Calculated properties

Within DFT-PBEsol, Mg$_{2}$Zn$_{3}$S$_{2}$Te$_{3}$ in R3m is found to have a B$_{0}$ of 50 GPa.
Within SevenNet-0 (machine-learned potential), MgInBr2Cl in P4/mmm is found to have a B$_{0}$ of 29 GPa.
Ga$_{5}$AlSb$_{6}$ (gallium aluminum antimonide) in P31m was studied in DFT-PBEsol, where its B$_{0}$ equals 52 GPa.
GaAl$_{2}$Sb$_{3}$ (gallium aluminum antimonide) in C222$_{1}$ was studied in PET-OMAD-S (machine-learned potential), where its B$_{0}$ equals 48 GPa.
Within PET-OMAD-S (machine-learned potential), GeSi$_{7}$ in Pmm2 is found to have a B$_{0}$ of 85 GPa.
Within EAM (force field), CoNiFe intermetallic in Imm2 is found to have a B$_{0}$ of 156 GPa. As measured, CoNiFe (alloy, Fm-3m) has a bulk modulus of 177 GPa (from single-crystal sound velocities).
Sc$_{3}$Cu$_{2}$Zn$_{3}$ intermetallic in P$\bar{6}$2m was studied in DFT-PBEsol, where its B$_{0}$ equals 90 GPa.
half-Heusler titanium nickel tin in F$\bar{4}$3m was studied in PET-OMAD-S (machine-learned potential), where its B$_{0}$ equals 125 GPa. In experiments on it, the bulk modulus is 124.9 GPa.
Al$_{2}$Ga$_{2}$TeSe$_{2}$S in Pm was studied in HSE06+D3(BJ), where its B$_{0}$ equals 35 GPa.
Within DFT-PBEsol, LaRh$_{3}$Al$_{2}$ intermetallic in P6/mmm is found to have a B$_{0}$ of 150 GPa.
Within DFT-PBEsol, HfZr$_{3}$ intermetallic in Pmm2 is found to have a B$_{0}$ of 103 GPa.
Within DFT-PBEsol, Mg$_{4}$La$_{2}$AlInO$_{2}$ in I4/mmm is found to have a B$_{0}$ of 68 GPa.
MoCoRh5Pb in Pmmm was studied in PET-OMat-S (machine-learned potential), where its B$_{0}$ equals 190 GPa.
Within PET-OMat-S (machine-learned potential), Li$_{2}$MgZnAs$_{2}$ (lithium magnesium zinc arsenide) in P$\bar{4}$m2 is found to have a B$_{0}$ of 52 GPa.
Within PET-OMat-S (machine-learned potential), CoIn$_{2}$ intermetallic in P4/mmm is found to have a B$_{0}$ of 89 GPa.
PtNi2Zn in I-4m2 was studied in MACE-MPA-0 (machine-learned potential), where its B$_{0}$ equals 185 GPa.
Within DFT-r2SCAN, Sc$_{3}$CoNiPt intermetallic in I4/mmm (remark: doubtful) is found to have a B$_{0}$ of 123 GPa.
Ti3Ga5 in Pmmm was studied in DFT-HSE06, where its B$_{0}$ equals 119 GPa.
Within PET-OMAD-S (machine-learned potential), orthorhombic silver(I) selenide is found to have a B$_{0}$ of 75 GPa.
Within MACE-MPA-0 (machine-learned potential), TiNb$_{2}$AlC$_{3}$ (titanium niobium aluminum carbide) in R3m (remark: doubtful: the cell is unstable against strain in DFT) is found to have a B$_{0}$ of 185 GPa.
Li2BaSrSb2 in P-3m1 was studied in PET-OMAD-S+D3(BJ) (machine-learned potential), where its B$_{0}$ equals 34 GPa.
Within DFT-HSE06, YTeO in Cmce is found to have a B$_{0}$ of 88 GPa.
GaBrI2 in C2/m was studied in rVV10, where its B$_{0}$ equals 11 GPa.
MgAgZn$_{4}$Al$_{6}$ intermetallic in C2/m was studied in PET-OMAD-S (machine-learned potential), where its B$_{0}$ equals 72 GPa.
Within optPBE-vdW, Ba$_{2}$SrNSb in P4/mmm is found to have a B$_{0}$ of 41 GPa.
Ta$_{5}$Nb$_{3}$Pt$_{2}$ intermetallic in Amm2 was studied in DFT-PBEsol, where its B$_{0}$ equals 215 GPa.
Within PET-OMAD-S (machine-learned potential), RuWCN in Pmn2$_{1}$ (remark: doubtful: the cell is unstable against strain in DFT) is found to have a B$_{0}$ of 304 GPa.
Within DFT-r2SCAN, TaPtCuAl intermetallic in F$\bar{4}$3m is found to have a B$_{0}$ of 204 GPa.
Al$_{3}$As$_{2}$Sb in P3m1 was studied in PET-MAD-S 1.6 (machine-learned potential), where its B$_{0}$ equals 61 GPa.
Within MACE-MPA-0+D3(BJ) (machine-learned potential), Ga$_{2}$Al$_{2}$TeSe$_{5}$ in Cm is found to have a B$_{0}$ of 38 GPa.
CsRb$_{3}$TlBr$_{5}$ (cesium rubidium thallium bromide) in P1 was studied in DFT-r2SCAN, where its B$_{0}$ equals 14 GPa.
TaAgZnIn in P4mm was studied in DFT-PBEsol, where its B$_{0}$ equals 131 GPa.